DFT results

monoclinic BiTaF8 (P2_1/m) | GW (G0W0 from r²SCAN) | calculated smallest valence-to-conduction band separation at the same k-point: 8.34 eV | quasiparticle weight at the valence band maximum: 0.80 | Z factor at the conduction band edge: 0.83 | calculated band gap including spin-orbit coupling: 7.88 eV | calculated minimum vertical band gap in the presence of SOC: 7.94 eV
monoclinic CsCrCl3 (C2/c) | r²SCAN+U+rVV10 | CBM effective mass: 6.10 mₑ
hexagonal FePO4 (P6_3mc) | r²SCAN+U shifted to the HSE06 gap | absorption threshold for vertical transitions at α = 1 μm⁻¹: 4.25 eV | calculated energy difference ΔE (absorption onset minus band gap): 0.00 eV | absorption threshold for vertical transitions at α = 10 μm⁻¹: 4.33 eV | direct absorption coefficient at 589 nm: 0.00 per μm | limiting efficiency of a 0.5-micrometre-thick solar cell based on the direct absorption spectrum: 0.0 %
hexagonal Mg14InBi (P-6m2) | r²SCAN | volume: 22.9 Å³ per atom
Ba3AlSn2O9 (P-3m1) | r²SCAN | ε′(633 nm): 2.7 | Im(ε) at 633 nm: 0.16
tetragonal AlIrO4 (I4_1md) | r²SCAN | B_0: 251 GPa
tetragonal CaCu2GeSi (I4mm) | r²SCAN | σ_abs/V for a small spherical nanoparticle in water at λ = 400–700 nm: 18 μm²/μm³ | σ_abs/V for a small spherical nanoparticle in water at λ = 700–1350 nm: 9.8 μm²/μm³
hexagonal Pb7Br2F12 (P-6) | r²SCAN | volume: 17.7 Å³ per atom [measured: volume 17.79 Å³/atom (293 K, diffraction)]
Ni4Pt3 (Immm) | r²SCAN | spectral reflectance R(λ) at 450 nm: 65 % | spectral reflectance R(λ) at 550 nm: 70 % | spectral reflectance R(λ) at 633 nm: 72 % | spectral reflectance R(λ) at 650 nm: 72 %
AgRhF4 (P21/c) | r²SCAN shifted to the HSE06 gap | index of refraction at 589 nm for light polarized 38° from the c-axis: 2.07 | index of refraction along b at a wavelength of 589 nm: 2.11 | n(589 nm) at 44° from the a axis: 2.13
tetragonal La2Zn7Sn (P-4m2) | r²SCAN | shear modulus: 41.3 GPa | E-modulus: 105 GPa | Poisson ratio (ν): 0.27 | crystal density: 7.04 g cm⁻³ | K: 74.8 GPa | universal anisotropy: 0.41
monoclinic ordered ZrBr1.5Cl1.5 (Pm) | r²SCAN+rVV10 | calculated smallest valence-to-conduction band separation at the same k-point: 0.52 eV
monoclinic La2MgNi2Al3 (Cm) | r²SCAN | shear modulus: 31.2 GPa | E-modulus: 80.9 GPa | Poisson ratio (ν): 0.30 | crystal density: 5.12 g cm⁻³ | K: 61.9 GPa | universal anisotropy: 1.8
tetragonal MgAg2Sb (I4/mmm) | r²SCAN | electronic density of states at the Fermi level N(E_F): 0.26 per eV per atom
Pd2Au3 (P4/mmm) | r²SCAN | electronic density of states N(E_F) with SO coupling: 0.40 per eV per atom
orthorhombic La3Zn4Ga4 (Immm) | r²SCAN | interband imaginary permittivity ε″ at 3 eV: 13 | interband imaginary permittivity ε″ at 5 eV: 8.6